We ran SevenNet-0 (machine-learned potential) on NbGe [Fm-3m] and found that its volume is 17.7 Å3/atom.
We ran SevenNet-l3i5+D3(BJ) (machine-learned potential) on chromium(II) iodide (CrI2) [P2_1] and found that its volume is 31.2 Å3/atom. When CrI2 (Cmc21) is measured, the volume is 33.43 Å³/atom (diffraction).
When HgMgS2 [P63mc] is calculated with PET-OMAD-S (machine-learned potential), the volume is 23.9 Å3/atom.
When CuAu-ordered In0.5Ga0.5Sb is calculated with PBE0 (remark: doubtful: the run may have ended in a false, metastable or unconverged electronic or spin state), the theoretical bandgap energy is 0.00 eV. Experiment gives In0.5Ga0.5Sb (alloy, F-43m) a band gap of 0.34 eV.
We ran SevenNet-0 (machine-learned potential) on Sc2PtPdBi2 [R3m] (remark: without LO-TO splitting) and found that its maximum zone-center phonon frequency (no LO-TO splitting) is 169 1/cm.
We ran PBEsol on LaOs3Si2 [P6/mmm] (-1% [11-20] uniaxial strain) and found that its volume is 16.6 Å3/atom.
When AgTaN2 [R-3m] is calculated with PET-OMAD-S (machine-learned potential), the frequency of the lowest Γ-point optical mode (negative values denote imaginary frequencies) is -126.4 1/cm.
When In2AlP3 [I-4m2] (with the lattice vectors of In2AlAs3) is calculated with MACE-MPA-0 (machine-learned potential), the elastic stiffness c44 is 39.16 GPa.
We ran EAM (force field) on CoAl7 [P2/m] (ε_biax = +3% in the (001) plane) and found that its ΔE vs. the undeformed cell is 13.23 meV atom⁻¹ and its direction-averaged in-plane stress σ_ip (positive for tension) is 3.976 GPa.
When HfRuSi [F-43m] (with the lattice vectors of VRuSi) is calculated with PBE, the N(E) within ~0.2 eV of E_F is 1.177 states/eV per atom and the average v_F is 3.302 10⁵ m/s.
We ran MACE-MPA-0 (machine-learned potential) on Ti3Co3GeSi2 [P-62m] (-1% [1-100] uniaxial strain) and found that its volume is 13.2 Å3/atom.
We ran PBE+D3(BJ) on WMoS3Se [P3m1] (ε_biax = +1% in the (0001) plane) and found that its theoretical lowest direct band-gap energy E_dir is 1.497 eV.